Computed values

AsGaCl6 (R-3) by PBEsol (remark: without LO-TO splitting) -> highest-frequency Γ mode without LO–TO splitting 307 1/cm
BaEuAg2Cu2Ge4 (#21), uniaxially strained by +2% along [001], zero transverse strain by r2SCAN -> total magnetic moment per atom 0.68 μB/atom
Nb2Co2SiGe (P-4m2) by WC -> CBM effective mass 0.23 mₑ
Mg4Zn3CdSe8 (#5), under uniaxial strain of +4.5% in the [001] direction by HSE06 -> lattice parameter a 8.324 angstrom, unit-cell parameter b 11.37 angstrom, c-axis lattice parameter 8.695 angstrom, ρ_calc 4.188 g cm⁻³, nearest-neighbor distance averaged over all atoms 2.514 angstrom, shortest bond length from Se to its first coordination sphere 2.466 angstrom
NbFe6Ge4Si2 (#191) by PBEsol+DMFT -> largest paramagnetic-state d-shell local moment at long times 0.913 μ_B, instantaneous d-shell moment (maximum over sites) 1.885 μ_B, quasiparticle mass enhancement 2.217
Ta2W3Mo4 (P-3m1) by BEEF-vdW -> electronic DOS in a window of about ±0.2 eV centered on the Fermi energy 0.409 states/eV per atom
21R-silicon carbide, under uniaxial strain of -2% in the [1-100] direction by PBEsol -> E_strain 6.121 meV atom⁻¹, uniaxial stress σ (positive in tension) -9.426 GPa
Ta3Mo2Rh (#123) by PBEsol -> average volume per atom 16.1 Å^3/atom
Ba3HfSnO7 (#107) by PBEsol -> E_f -2.92 eV atom⁻¹
WPt5 (#123) by LDA (remark: doubtful: it includes the strain energy of another functional's geometry) -> E_f -0.16 eV atom⁻¹
Hf3PdCu2Zn3 (P-62m) by PBEsol -> E_f -0.33 eV atom⁻¹
Ba2VO4 (#139) by HSE06 -> K0 99 GPa
Sn7Si2C3 (#156), under an applied pressure of 2 GPa by HSE06 -> electronic DOS in a window of about ±0.4 eV centered on the Fermi energy 0.306 states/eV per atom
InGaBi2 (C2/m), +2.4% biaxial strain in the (001) plane, other dimensions held by LDA -> computed bandgap energy 0.00 eV
MoRu2Ni (#123), under uniaxial strain of -0.8% in the [100] direction by AM05 -> average volume per atom 12.9 Å^3/atom
Mn2Co3NiAu2N (Fmm2), -0.75% biaxial strain in the (001) plane by HSEsol -> highest spin moment of any atom 3.634 μ_B
C16H28CuN2O2 (#15), biaxially strained by -2.25% in the (100) plane, cell otherwise fixed by mBEEF -> total magnetic moment per atom 0.02 μB/atom
TiPo (P63/mmc) by r2SCAN+SOC -> average volume per atom 23.8 Å^3/atom [experimental value: volume = 22.66 Å³/atom (diffraction)]
Sb8Se9 (#166), +1% (0001) biaxial strain by r2SCAN+D3(BJ) -> average volume per atom 27.8 Å^3/atom
Ga6NP5 (#156) by HSE06 -> computed bandgap energy 0.43 eV
VPtSe3Te (#8) by OFR2 (remark: doubtful: it includes the strain energy of another functional's geometry) -> E_f -0.53 eV atom⁻¹
Ag2HgSiSe3Te (#8), +0.75% (010) biaxial strain by PBEsol -> average volume per atom 26.5 Å^3/atom
GaS (gallium(II) sulfide) (#166), uniaxially strained by +2.4% along [11-20], zero transverse strain by TASK -> computed direct band gap 2.722 eV [experimental value: GaS (3-layer polytype, R-3m): band gap = 2.55 eV (film, room-temperature photoluminescence)]
RbCd4P2Bi (#166) by PBEsol -> average volume per atom 27.3 Å^3/atom
Cs2GeCl2At2 (#139) by TASK -> hole effective mass mh* harmonically averaged over directions 0.535 mₑ
In2BNP2 (#8) by r2SCAN -> E_f -0.17 eV atom⁻¹
Cd3Zn2Se4Te (Imm2) by PBEsol -> CBM effective mass 0.06 mₑ
CuNbS3 (#148) by r2SCAN -> median optical transition energy 1.455 eV
CoAg2Cu2 (#139), +2% (001) biaxial strain by LDA -> total magnetic moment per atom 0.26 μB/atom
Ag2SrO2 (#164) by mBEEF -> average volume per atom 16.4 Å^3/atom
Mn13Sn3 (Pm-3m) by PBEsol (remark: doubtful) -> average volume per atom 12.7 Å^3/atom
AgCu4AuSn2 (#25) by MS1 -> electronic DOS in a window of about ±0.2 eV centered on the Fermi energy 0.259 states/eV per atom